Simulation summary

Compound, Space group, System, Theory, Remark, Result, experiment
orthorhombic GaLaO3, Pnma, -, revPBE, -, calculated minimum vertical gap between the valence and conduction bands 3.29 eV, band gap 4.4 eV
Mn7SiO12, I41/acd, -, revPBE+D3, D3 may have made this false, atomic volume 10.7 Å^3/atom, volume 10.38 Å³/atom (diffraction)
B3Cd4LuO10, Cm, using the r²SCAN-relaxed structure, G₀W₀@PBE, -, calculated minimum vertical gap between the valence and conduction bands 4.10 eV, -
C15 LaRh2, Fd-3m, -, r2SCAN+D4, -, a-axis length 7.624 Å, "a = 7.646 Å (C15, X-ray diffraction)"
orthorhombic perovskite F3MnNa, -, -, vdW-DF2, -, E_form -2.84 eV/atom, -
NaCl-type SYb, -, -, OFR2, -, atomic volume 20.7 Å^3/atom, volume 22.87 Å³/atom (diffraction)
beta-AlCo, -, -, r2SCANh, -, atomic volume 11.6 Å^3/atom, -
α-Bi2Mo3O12, -, -, PBE+U, -, a-axis length 7.810 Å; length of lattice vector b 11.703 Å; c-axis lattice parameter 12.022 Å; lattice angle β 113.13 degrees, -
AlCNb2 MAX phase, P63/mmc, -, optB86b-vdW, -, atomic volume 14.5 Å^3/atom, -
Na2ZnGe2Se6, I4/mcm, on the r2SCAN+rVV10 structure, LC-ωPBE, -, calculated minimum vertical gap between the valence and conduction bands 7.24 eV, -
2H-MoSe2, -, -, PBE+U, -, K0 21 GPa, "bulk modulus 45.7 GPa (2H, high-pressure X-ray diffraction)"
perovskite KZnF3, Pm-3m, -, BLYP, -, G (polycrystalline average) 31.0 GPa; polycrystalline elastic modulus E 80.5 GPa; isotropic Poisson ratio ν 0.298; C11 108 GPa; C12 46.0 GPa; C13 46.0 GPa, "shear modulus 39.2 GPa (perovskite, 295 K, Hill average of measured single-crystal constants, ultrasonic pulse), Poisson's ratio 0.289 (perovskite, 295 K, Hill average of measured single-crystal constants, ultrasonic pulse), C11 134.5 GPa, C12 52.7 GPa"